Simulation summary

[PBE] Pt2Si [I4/mmm]: cell length a = 3.968 angstrom, cell parameter along the c axis = 6.021 angstrom, mass density = 14.65 g/cc, average nearest-neighbor distance = 2.490 angstrom, shortest interatomic distance = 2.490 angstrom; vs experimental value: a = 3.93, c = 5.91 Å (tetragonal), density = 15.196 g/cm³ (α, ZrH2 type, at 34 at.% Si, X-ray density)
[HSE06] In2Ga4SeS5, V_S^{×} (site 1 of 5) in a sheet, 36-atom host supercell (remark: doubtful): ionization potential (IP) = 5.77 eV
[PBE] ilmenite-type LiNbO3, Nb_Li^{×}, 40-atom host supercell: mean radial shift ⟨Δr⟩ of the defect's first neighbours (negative if inward) = -0.095 angstrom, largest displacement of a host atom = 0.262 angstrom
[PET-OMAD-S (machine-learned potential)] Mo3NbV2S12, ultrathin sheet: alloy formation energy referenced to the corresponding MoVS4 and MoNbS4 sheets = 1.446 meV atom⁻¹
[RPBE] Pt4GeSi3 [Pm, #6]: electronic density of states near the Fermi level (within about 0.4 eV) = 0.261 states/eV per atom
[WC] YScAl2N4 [Pmm2, #25]: m_e* = 0.36 m0
[PBEsol] wurtzite CdS, Al_Cd, 1-in-18 doping, with -0.8% equibiaxial strain parallel to (0001): calculated widest DOS gap near the Fermi level E_F = 0.976 eV, calculated energy gap between occupied and unoccupied states = 0.000 eV; vs experimental value: undoped CdS (P63mc): band gap = 2.42 eV
[PBE+D3(BJ)] WSSe [Cm, #8]: calculated minimum direct band gap = 1.390 eV; vs experimental value: WSSe (alloy, P63/mmc): optical gap = 1.77 eV (1 layer, micro-photoluminescence peak)
[PBEsol] Hf2TiS6, sheet: cell length a = 6.104 angstrom, thickness between the outermost atoms = 2.866 angstrom
[HSE06@PBE] W4Te3Se5, ultrathin sheet: calculated band-gap energy = 1.97 eV
[r2SCAN] KRbH2 [P4/mmm, #123]: cell length a = 4.132 angstrom, cell parameter along the c axis = 5.848 angstrom
[WC] Zn2AsBr(11-20) [R3m, #160], slab thickness = 6.1 Å: ionization potential (IP) = 5.38 eV
[vdW-DF-cx] Ge2SbGaTe5 [P3m1, #156], Ge_Ga^{×}, vs. pure elements, 36 atoms/cell (remark: doubtful: it includes the strain energy of another functional's geometry): defect formation enthalpy ΔH_f = 0.25 eV
[GLLB-SC] Ca2NI [R-3m, #166]: calculated minimum direct band gap = 4.505 eV
[PBEsol] Ta2NbTe6 [C2/m, #12]: lowest q = 0 optical phonon frequency ν_opt (minus sign if imaginary) = 52.52 1/cm
[PBEsol] HfZr3O8 [Amm2], neutral Zr vacancy (site 2 of 2), 24-atom cell, from the pure elements: defect formation enthalpy ΔH_f = 16.49 eV